DFT results

Calculations on ScNbO4 (space group P-4m2) (at 3 gigapascals) with PBE yield a mean atomic volume of 10.7 Å3/atom.
Calculations on ordered CdSe0.25Te0.75 (space group R3m) (at 4 gigapascals) with PBE yield a mean atomic volume of 31.8 Å3/atom.
Calculations on anti-Ruddlesden–Popper Ba4As2O (space group I4/mmm) with PBEsol yield a mean atomic volume of 32.5 Å3/atom.
With SevenNet-l3i5 (machine-learned potential), we obtain for RuCo7 (space group Amm2) (uniaxial strain ∥ [010]: +1%) a mean atomic volume of 11.5 Å3/atom.
Calculations on In6NP3Sb2 (space group P3m1) with r²SCAN yield a mean atomic volume of 26.8 Å3/atom.
Calculations on Pb2ScTaO6 (space group P4/mmm) with LDA yield a mean atomic volume of 13.0 Å3/atom.
With PET-MAD-S 1.6+D3(BJ) (machine-learned potential), we obtain for WSSe (space group Cm) a mean atomic volume of 19.4 Å3/atom.
Calculations on VAsI (space group P-6m2) with rev-vdW-DF2 yield a mean atomic volume of 26.5 Å3/atom.
Calculations on CdInAlO4 (space group R3m) (+1.5% isotropic strain within the (0001) plane) with SevenNet-l3i5 (machine-learned potential) yield a mean atomic volume of 12.9 Å3/atom.
With MEAM (force field), we obtain for CoFe (space group Imma) (starting space group Imma) a mean atomic volume of 11.6 Å3/atom. Measurements on CoFe (Pm-3m) find a volume of 11.66 Å³/atom (diffraction).
Calculations on VCoSi (space group Pnma) (-2% biaxial strain in the (100) plane) with CHGNet 0.3.0 (machine-learned potential) yield a mean atomic volume of 11.9 Å3/atom. Experiment gives unstrained VCoSi (Pnma) a volume of 12.23 Å³/atom (293 K, diffraction).
With PBE, we obtain for Mo6C5 (space group C2/m) (+1.6% isotropic strain within the (001) plane) a mean atomic volume of 11.6 Å3/atom.
Calculations on MgS (space group P63mc) with PBEsol yield a mean atomic volume of 22.5 Å3/atom. In the lab, MgS (Fm-3m) shows a volume of 17.61 Å³/atom (diffraction).
Calculations on YInN2 (space group R-3m) with PBE yield a mean atomic volume of 14.0 Å3/atom.
Calculations on D022 NbPd3 (-0.8% isotropic strain within the (100) plane) with r²SCAN yield a mean atomic volume of 15.2 Å3/atom. In experiments on unstrained NbPd3 (I4/mmm), the volume is 15.01 Å³/atom (diffraction).
Calculations on ordered W0.5Mo0.5N (space group P-3m1) with PBE yield a mean atomic volume of 10.1 Å3/atom.
With PET-OMat-S (machine-learned potential), we obtain for MnFe2Co (space group P3m1) a mean atomic volume of 10.3 Å3/atom.
With non-SCC DFTB (tight binding), we obtain for coesite (SiO2) (-1.5% isotropic strain within the (001) plane) a mean atomic volume of 10.8 Å3/atom. When unstrained SiO2 (C2/c) is measured, the volume is 11.45 Å³/atom (diffraction).
Calculations on Ag4OS (space group P-43m) with PBE yield a mean atomic volume of 22.3 Å3/atom.
Calculations on 8H-ZnS (space group P63mc) with Stillinger-Weber (force field) yield a mean atomic volume of 19.7 Å3/atom. Measurements on it find a volume of 19.71 Å³/atom (8-layer polytype, diffraction).
With PBE, we obtain for zinc-blende HgSe a mean atomic volume of 30.9 Å3/atom. When it is measured, the volume is 27.98 Å³/atom (diffraction).
With PBEsol, we obtain for LiTaO3 (space group R-3c) (at 4 GPa) a mean atomic volume of 10.3 Å3/atom. In experiments on LiTaO3 (R3c) at ambient pressure, the volume is 10.56 Å³/atom (diffraction).
Calculations on cubic perovskite BaTiO3 with PBE yield a mean atomic volume of 13.0 Å3/atom. When it is measured, the volume is 13.61 Å³/atom (diffraction).
With PBEsol, we obtain for TaVO5 (space group Pmm2) a mean atomic volume of 12.9 Å3/atom. In experiments on TaVO5 (Pnma), the volume is 16.19 Å³/atom (diffraction).
Calculations on Hf2SnO6 (space group P-3m1) (at 7.5 GPa) with PET-MAD-S 1.6+D3(BJ) (machine-learned potential) yield a mean atomic volume of 10.4 Å3/atom.
With PBEsol, we obtain for AgAl (space group P-6m2) (+1.6% isotropic strain within the (0001) plane) a mean atomic volume of 16.5 Å3/atom. In the lab, unstrained AgAl (R-3m) shows a volume of 17.18 Å³/atom (diffraction).
With PBE, we obtain for ordered In0.5Al0.5Sb (space group P-4m2) a mean atomic volume of 32.9 Å3/atom.
With PBE, we obtain for IrCu3Al8 (space group C222) a mean atomic volume of 15.2 Å3/atom.
With PBEsol, we obtain for Co3GeSnS2 (space group R-3m) (-1.5% biaxial strain in the (0001) plane) a mean atomic volume of 13.7 Å3/atom.
Calculations on Ga2AlPAs2 (space group Imm2) (-1% isotropic strain within the (001) plane) with PBE yield a mean atomic volume of 22.4 Å3/atom.
Calculations on Ba3CdSn4O12 (space group Pmm2) with PBE yield a mean atomic volume of 14.7 Å3/atom.
With PBE, we obtain for BaPbZr2O6 (space group Amm2) a mean atomic volume of 15.1 Å3/atom.